DFT results

According to HSEsol, Ca2OS (R-3m) has a calculated bandgap of 3.18 eV. According to r2SCAN, Sr2V2AsO3 (P4/nmm) has a calculated bandgap of 0.00 eV. According to HSE06, CuIn4Nb5O20 (P-1) has a calculated bandgap of 2.04 eV. At the DD-RSH-CAM with spin-orbit coupling level, Ba2CdAs2 (Pnma) shows a calculated bandgap of 1.00 eV. According to HSE06, KNa2AuO2 (Pnnm) has a calculated bandgap of 3.57 eV. At the HSE06 level, K₂ZrGe₂O₇ (C2/c) shows a calculated bandgap of 5.98 eV. At the HSE06 level, zinc-blende ZnPo (remark: without spin-orbit coupling) shows a calculated bandgap of 0.54 eV. According to r2SCAN+rVV10, GeSi3C4 (P-43m) has a calculated bandgap of 1.91 eV. At the r2SCAN+rVV10 level, KBi₂OS₂Cl (P4/nmm) shows a calculated bandgap of 1.21 eV. At the evGW0 level, wolframite InTaO4 (P2/c) shows a calculated bandgap of 5.96 eV. According to DD-RSH-CAM with spin-orbit coupling, Y₂BiScO₆ (R3̄) has a calculated bandgap of 4.83 eV. At the HSE06 level, Sr₄Bi₂O (I4mm) shows a calculated bandgap of 1.43 eV. According to r2SCAN, NaGdCl4 (P-1) has a calculated bandgap of 3.85 eV. At the HSE06 level, BeAl₂SiO₆ (Pnma) shows a calculated bandgap of 7.92 eV. At the r2SCANh level, barium metaniobate (C2/m) shows a calculated bandgap of 4.83 eV. In experiments on BaNb2O6 (C2221), the band gap is 3.84 eV (powder, diffuse reflectance). According to HSE06, TmCu₃I₃Br₃ (P3̄1m) (remark: 4f levels left out) has a calculated bandgap of 2.83 eV. At the HSE06 level, ordered Ga₀.₇₅Al₀.₂₅N (Cmcm) shows a calculated bandgap of 3.71 eV. As measured, Ga0.75Al0.25N (alloy, P63mc) has a band gap of 3.95 eV (film, 106 nm, 300 K, spectroscopic ellipsometry). According to HSE06, Ca3SiO (I41/a) has a calculated bandgap of 0.29 eV. When Ca3SiO (Pnma) is measured, the band gap is 0.87 eV (powder, diffuse reflectance). According to HSE06, LiCdInO₃ (Imm2) has a calculated bandgap of 2.26 eV. According to r2SCAN, Hf₃Ti₃C₂N₃ (Cm) has a calculated bandgap of 0.00 eV. At the r2SCAN level, Zr₄Co₄Si₇ (I4/mmm) shows a calculated bandgap of 0.00 eV. At the HSE06 level, Rb₂LiCuSeS (Pmm2) shows a calculated bandgap of 2.19 eV. At the HSE06 level, KNaZnB2O5 (P-1) shows a calculated bandgap of 5.66 eV. At the HSE06 level, NaMgAlB₂₆C₆N₂₀ (P312) shows a calculated bandgap of 1.97 eV. At the HSE06 level, RbAgGeF6 (P63mc) shows a calculated bandgap of 5.10 eV. At the HSE06 level, NaBeSi₃P₅ (C2/c) shows a calculated bandgap of 1.42 eV. According to HSE06, Na₁₅LiSi₇O₂₀(O₂)₂ (P1) has a calculated bandgap of 5.11 eV. According to HSE06, Gd25Mo3O48 (R-3) has a calculated bandgap of 0.00 eV. According to r2SCAN+rVV10, ordered Mg₁.₅Cd₀.₅OF₃ (R3̄) has a calculated bandgap of 3.51 eV. According to HSE06, KLiCuPO4 (P32) has a calculated bandgap of 4.47 eV. At the HSE06 level, HfRuTe₄ (Pnma) shows a calculated bandgap of 0.09 eV. According to r2SCANh, Na4MgIn2GeSe2S6 (P2/m) has a calculated bandgap of 1.03 eV.